Crystal; Space group; System; Functional; Remark; Result; observed
LiAlPI; P63mc; +2% biaxial strain in the (0001) plane; DFT-PBEsol; -; theoretical E_g 0.00 eV; -
WTaCo₆; No. 187; -; MACE-MPA-0 (machine-learned potential); -; "modulus of rigidity (Hill average) 110.0 GPa; VRH Young's modulus 286.8 GPa; elastic stiffness c11 407.0 GPa; elastic stiffness c12 170.5 GPa; elastic stiffness c13 151.5 GPa; elastic stiffness c33 437.6 GPa"; -
SnSe₂ (stannic selenide); -; nanosheet; HSE03; -; E_vac − E_CBM 5.14 eV; -
Co2RhNiP2; P-62m; at 5 GPa; CHGNet 0.3.0 (machine-learned potential); -; volume per atom 11.4 Å3/atom; -
Lu₃NbO₇; No. 65; -; MACE-MPA-0+D3(BJ) (machine-learned potential); -; "modulus of rigidity (Hill average) 92.20 GPa; VRH Young's modulus 234.9 GPa; Voigt-Reuss-Hill Poisson ratio ν_VRH 0.274; polycrystalline longitudinal sound velocity 5.877 km/s; transverse acoustic velocity v_T in polycrystalline form 3.279 km/s; Debye temperature from elastic constants 464.1 K"; -
Sr₂TiNbO₆; No. 123; ε_[001] = +2.4%, uniaxial; PET-MAD-S 1.6 (machine-learned potential); -; "strain energy per atom 5.950 meV atom⁻¹; uniaxial normal stress (compression negative) 6.168 GPa"; -
InGa₃O₆; No. 146; ε_[0001] = +2.4%, uniaxial; PBE+D3(BJ); -; volume per atom 10.9 Å3/atom; -
W₂CrS₆O₃; No. 65; -; hybrid DFT (HSE06); -; maximum site-projected spin moment 3.117 Bohr magnetons; -
Mg₃ZnO₄; No. 166; -; HSE06+D3(BJ); -; theoretical minimum direct band gap 5.176 eV; -
WRuN; No. 129; +2.4% strain along the [100] axis, no transverse cell relaxation; vdW-DF-cx; -; theoretical E_g 0.00 eV; -
BiAlPAs; No. 25; -; revTPSS; doubtful; density of states within about 0.2 eV of the Fermi energy 0.173 states/eV per atom; -
Cu₂AgF₃; No. 164; -; DFT-PBEsol; -; formation energy -0.84 eV atom⁻¹; -
FeVO₃; No. 161; -; MACE-MPA-0 (machine-learned potential); -; lowest optical phonon frequency at Γ (imaginary shown as negative) -218.9 cm^-1; -
BaSrIrO₄; No. 107; -; SevenNet-0 (machine-learned potential); -; "modulus of rigidity (Hill average) 36.69 GPa; VRH Young's modulus 98.91 GPa; elastic stiffness c11 146.7 GPa; elastic stiffness c12 89.64 GPa; elastic stiffness c13 78.86 GPa; elastic stiffness c33 192.5 GPa"; -
PtPdCo2Si4; Pm; -; optB88-vdW; -; electronic DOS g(E_F) 0.218 states/eV per atom; -
CuAu-ordered InGaSb₂; No. 115; -; DFT (r2SCAN); doubtful; "modulus of rigidity (Hill average) 25.18 GPa; VRH Young's modulus 63.56 GPa; elastic stiffness c11 81.30 GPa; elastic stiffness c12 20.55 GPa; elastic stiffness c13 31.69 GPa; elastic stiffness c33 69.80 GPa"; -
Ta₂O₅ (ditantalum pentoxide); No. 65; -; DFT-PBE; -; volume per atom 13.8 Å3/atom; Ta2O5 (Pmmm): volume 12.73 Å³/atom (diffraction)
VNbO₄; No. 119; -; DFT-PBEsol; -; formation energy -2.51 eV atom⁻¹; -
GeSiN₂O; No. 8; ε_[010] = +3%, uniaxial; DFT-PBE; -; electron effective mass 0.45 m_0; -
CuO (copper monoxide); No. 131; -; DFT-PBE; -; "density of states within about 0.2 eV of the Fermi energy 0.549 states/eV per atom; average electron speed at the Fermi level 3.020 10⁵ m/s"; -
LaFe3Si2; P6/mmm; -2.4% biaxial strain in the (0001) plane; rSCAN; -; net magnetization 0.00 μB per atom; -
WZ indium monoarsenide; -; -; DFT-PBEsol; -; "a-axis length 4.298 Å; lattice parameter c 7.062 Å; mass per unit volume 5.576 g/cm^3; avg. NN distance r_NN 2.636 Å"; "a = 4.274 Å (wurtzite); InAs (F-43m): density 5.66 g/cm³ (300 K)"
Li₂GaInO₄; No. 12; -; DFT (r2SCAN); doubtful; harmonic average of the effective mass of holes over crystal directions 1.301 m_0; -
BaFe₂HfO₆; No. 123; -; DFT-PBEsol; -; "mass per unit volume 8.280 g/cm^3; avg. NN distance r_NN 2.011 Å; a-axis length 3.743 Å; lattice parameter c 7.493 Å"; -
NaAuSe; No. 129; -; DFT-PBE; -; volume per atom 22.2 Å3/atom; -
Na₄IrO₄; No. 87; -3.6% strain along the [110] axis, no transverse cell relaxation; DFT-PBE; -; "maximum site-projected spin moment 1.615 Bohr magnetons; strain energy per atom 5.399 meV atom⁻¹; uniaxial normal stress (compression negative) -3.408 GPa"; -
In₇P₆As; No. 8; -; DFT-PBE; -; electron effective mass 0.05 m_0; -
Cu₂ZnTiS₄; No. 31; -; DFT-PBEsol; -; lowest optical phonon frequency at Γ (imaginary shown as negative) 52.30 cm^-1; -
HfZrTi₂S₈; No. 6; (001) biaxial strain, ε = -3.6%; DFT-PBEsol; -; "a-axis length 6.166 Å; b-axis lattice constant 3.518 Å; lattice parameter c 10.18 Å; mass per unit volume 4.885 g/cm^3; avg. NN distance r_NN 2.438 Å; shortest S–neighbor distance in the first coordination shell 2.373 Å"; -
Sc4InN5; R-3m; -; DFT-PBE; -; theoretical minimum direct band gap 1.395 eV; -
PbHgSTe; No. 160; -; DFT-PBE; -; lowest optical phonon frequency at Γ (imaginary shown as negative) 12.38 cm^-1; -
Y2Sc2AlInSb6; P2/m; -; DFT (r2SCAN); -; volume per atom 27.4 Å3/atom; -